Calculated properties

| compound | symmetry | case | method | remark | ionization energy [eV] | expt. |
|---|---|---|---|---|---|---|
| GaAlNAs | P3m1 | (11-20) slab, 7.2 Å thin film | DFT (PBE) | - | 5.03 | - |
| 1T-Li2MnO2 | - | (0001) slab, 10.5 Å thin film | PW91 | - | 1.68 | - |
| Ga3PAs2 | Imm2 | (010) slab, 11.8 Å thin film | HSE06@PBE | - | 5.36 | - |
| SnGeN2 | Ima2 | (010) slab, 7.8 Å thin film | PBE0@PBE | - | 5.30 | - |
| zincite (zinc oxide) | - | (10-10) slab, 11.2 Å thin film | DFT (r2SCAN) | - | 5.99 | ionisation energy 7.82 eV ((10-10) face) |
| Mo4S5SeTe2 | Cm | sheet, 1 layer | rev-vdW-DF2 | doubtful | 5.27 | - |
| LiSnSb | Cmc21 | (100) surface, 8.5 Å film | DFT (PBEsol) | - | 4.34 | - |
| InAl4Sb5 | R3m | (11-20) surface, 4.4 Å film | DFT (PBEsol) | - | 5.09 | - |
| Ge4Si | C2/m | (100) slab, slab thickness 5.8 Å, H-passivated | DFT (PBE) | - | 5.01 | - |
| 3R-molybdenum disulfide | - | sheet, 1 ML | DFT-LDA | - | 6.04 | MoS2 (2H monolayer, P63/mmc): ionisation energy 6.02 eV (monolayer, UPS) |
| stishovite (silica) | - | (100) slab, 8.5 Å thin film | DFT (PBEsol) | - | 8.63 | SiO2 (amorphous): ionisation energy 9.4 eV |
| 3C-silicon carbide | F-43m | (110) slab, slab thickness 9.3 Å, H-passivated | DFT (PBEsol) | - | 4.99 | - |